1. RbCu2BrCl2 in P21/m: DFT-HSE06 calculated band gap 3.27 eV
2. Y6P2SeS3 in C2/m: DFT-HSE06 calculated band gap 0.00 eV
3. Li5TaO5 in C2/m, no. 12: DFT-HSE06 calculated band gap 5.40 eV
4. Pa2BrCl8 in C2/m, no. 12: DFT-HSE06 calculated band gap 0.84 eV
5. Ca4HgSn2 in R-3m, no. 166: DFT-HSE06 calculated band gap 0.00 eV
6. Y4PtSe3 in I4/mmm: DFT-HSE06 calculated band gap 0.00 eV
7. CaAgPO4 in Cmcm, no. 63: DFT-HSE06 calculated band gap 3.79 eV
8. YbSnTeO6 in P312, no. 149: DFT-HSE06 calculated band gap 0.00 eV
9. RbSm2CuSe4 in Cmcm, no. 63: DFT-HSE06 (remark: 4f levels left out) calculated band gap 1.59 eV
10. K4Np3S8 in R-3m, no. 166: DFT-HSE06 calculated band gap 2.52 eV
11. Gd5O4(SeO3)2Br3 in C2/m, no. 12: DFT-HSE06 calculated band gap 5.01 eV
12. C14H8N2O2 in P2_1/c, no. 14: DFT-HSE06 calculated band gap 3.28 eV
13. KCeF5 in Immm, no. 71: DFT-HSE06 calculated band gap 5.40 eV
14. Na3Sr2OsO6 in C2/m: DFT-HSE06 calculated band gap 2.95 eV
15. PbF4 in I4/mmm, no. 139: DFT-HSE06 calculated band gap 3.84 eV
16. Ac2CuNiO6 in Fm-3m, no. 225: DFT-HSE06 calculated band gap 0.00 eV
17. UOTe in P4/nmm, no. 129: DFT-HSE06 calculated band gap 0.10 eV; vs measured: band gap = 0 eV (a metal, no gap)
18. K2Ag2ZrSe4 in C222: DFT-HSE06 calculated band gap 2.40 eV
19. NiRh4Pd in P4/mmm: DFT-HSE06 calculated band gap 0.00 eV
20. BaSrAl4 in F-43m: DFT-r2SCAN calculated band gap 0.00 eV
21. Dy-211 (BaDy2CuO5): DFT-HSE06 (remark: 4f levels left out) calculated band gap 3.75 eV
22. defect chalcopyrite MnGa2S4: DFT-HSE06 calculated band gap 3.52 eV; vs measured: band gap = 3.75 eV (single crystal, along c, spectroscopic ellipsometry)
23. Sr3Rh2O9 in R-3c, no. 167: DFT-HSE06 calculated band gap 2.08 eV
24. KSi2O3N in P6_322, no. 182: DFT-HSE06 calculated band gap 5.59 eV
25. Y2CO in R-3m, no. 166: DFT-HSE06 calculated band gap 0.37 eV
26. Pd12Ag6Se in R-3, no. 148: DFT-r2SCAN calculated band gap 0.00 eV
27. K2NpW3O12 in R-3m, no. 166: DFT-HSE06 calculated band gap 2.36 eV
28. NaAgF4 in I4/mcm, no. 140: DFT-HSE06 calculated band gap 3.45 eV
29. CaLa7Mn8O24 in Pm-3m, no. 221: DFT-HSE06 calculated band gap 0.00 eV
30. Y2RuSi in Amm2: DFT-HSE06 calculated band gap 0.00 eV
31. BiMnO3 in C2/c, no. 15: DFT-HSE06 calculated band gap 1.64 eV; vs measured: band gap = 0.9 eV (monoclinic distorted perovskite, powder, soft X-ray emission and absorption)
32. La3ZnO6 in Cmc2_1, no. 36: DFT-HSE06 calculated band gap 0.72 eV